## Cd2Si2PSb2As (C2)
SG4 results
V/N: 25.7 Å3/atom

## ScLaPt2Al2 (P-3m1), at 12 GPa
BLYP results
V/N: 19.1 Å3/atom

## potassium lanthanum sulfide (KLaS2) (R-3m)
PET-OMat-S (machine-learned potential) results
V/N: 29.5 Å3/atom
lab value: volume 28.79 Å³/atom (300 K, diffraction)

## baddeleyite (zirconium dioxide), at 5 gigapascals
WC results
V/N: 11.3 Å3/atom
lab value: ZrO2 (P21/c) at ambient pressure: volume 11.72 Å³/atom (diffraction)

## IrAgCu2 (P4/mmm), at 5 gigapascals
HISS results
V/N: 13.4 Å3/atom

## Sr2MnZnO2Se2 (Cm)
r2SCAN meta-GGA results
V/N: 21.0 Å3/atom

## TiNbGaAl (Pmmm), (100) biaxial strain, ε = +2%
vdW-DF3-opt2 results
V/N: 16.1 Å3/atom

## Na2Be2PAs (P-6m2)
r2SCAN meta-GGA results
V/N: 17.8 Å3/atom